First-principles data

antifluorite Na$_{2}$Te, +2.4% uniaxial strain along [111] / HSE06@PBE / calculated band gap: 2.65 eV
GeSi7 (Pmm2), at 4 GPa / HSE06@PBE / calculated band gap: 0.99 eV
monoclinic Mg$_{4}$SnZnO$_{6}$ (magnesium tin zinc oxide) (P2/m), at 2 GPa / mBJ / calculated band gap: 1.22 eV
SnSi3O8 (C2), at 3 GPa / PBE0@PBE / calculated band gap: 6.05 eV
tetragonal AlTaO$_{4}$ (aluminum tantalum oxide) (I4$_{1}$md) / HSE06@PBE / calculated band gap: 4.62 eV
tetragonal ZrMoCoSi$_{2}$ (zirconium molybdenum cobalt silicide) (I$\bar{4}$m2) / LAK / calculated band gap: 0.00 eV
monoclinic Zr$_{2}$PtNiSi$_{4}$ (zirconium platinum nickel silicide) (Pm), on the lattice of Ti2PtNiSi4 / DFT-PBE / calculated band gap: 0.00 eV
orthorhombic Mo$_{2}$S$_{3}$Se (Pmm2) / GW (G0W0 from PBE) / calculated band gap: 1.10 eV; vs expt.: Mo2S3Se (alloy, P63/mmc): optical gap = 1.79 eV (1 layer, photoluminescence)
orthorhombic InGaN$_{2}$ (indium gallium nitride) (Pmn2$_{1}$) / r²SCAN+D3(BJ) / calculated band gap: 0.66 eV; vs expt.: In0.5Ga0.5N (alloy, wurtzite, P63mc): band gap = 1.75 eV (film, 295 K, optical absorption)
monoclinic TiLi$_{4}$CO$_{6}$ (C2), -3% biaxial strain in the (001) plane, other dimensions held / MS2 / calculated band gap: 4.70 eV
cubic BaF2 (Fm-3m) / GW (G0W0 from PBE) / calculated band gap: 9.63 eV; vs expt.: band gap = 10.6 eV (probably a direct gap, at 298 K, by two-photon absorption)
GaN (gallium nitride), +3% biaxial strain in the (11-20) plane / DFT (LDA) / calculated band gap: 1.57 eV; vs expt.: unstrained GaN (2H, P63mc): band gap = 3.39 eV (direct)
trigonal SrGe$_{2}$Si$_{2}$ (P$\bar{3}$m1) / DFT-PBE / calculated band gap: 0.00 eV
tetragonal Mg$_{3}$Pb$_{3}$S$_{2}$Se$_{4}$ (P4mm) / DFT-PBEsol / calculated band gap: 0.95 eV
wurtzite CdTe (P63mc) / HSE06@PBE / calculated band gap: 1.33 eV; vs expt.: CdTe (P63mc): band gap = 1.47 eV (film, UV-Vis absorption)
orthorhombic ZnPbSSe (Pmm2) / DFT (LDA) / calculated band gap: 0.17 eV
Li2AuAgSn2 (P-6m2), -2% biaxial strain in the (0001) plane / DFT (LDA) / calculated band gap: 0.00 eV
CsRbCl2 (P4/mmm) / DFT-HSE06 / calculated band gap: 6.44 eV
rhombohedral LaPb$_{2}$TaO$_{6}$ (lanthanum lead tantalum oxide) (R$\bar{3}$) / DFT-r2SCAN / calculated band gap: 3.23 eV
monoclinic Ta$_{3}$Hf$_{3}$BC$_{5}$ (Cm) / DFT-r2SCAN / calculated band gap: 0.00 eV
wurtzite AlP (P63mc) / GW (G0W0 from PBE) / calculated band gap: 2.78 eV; vs expt.: AlP (phase not stated): band gap = 2.45 eV (approximate)
Li3N (P6/mmm), -1.5% biaxial strain in the (10-10) plane / GW (G0W0 from PBE) / calculated band gap: 1.79 eV; vs expt.: unstrained Li3N (P6/mmm): band gap = 2.2 eV (300 K)
trigonal Pb$_{3}$GeSn$_{2}$ (P3m1), at 2 GPa / optB86b-vdW / calculated band gap: 0.00 eV
InB2N2P (P3m1) / DFT (LDA) / calculated band gap: 0.49 eV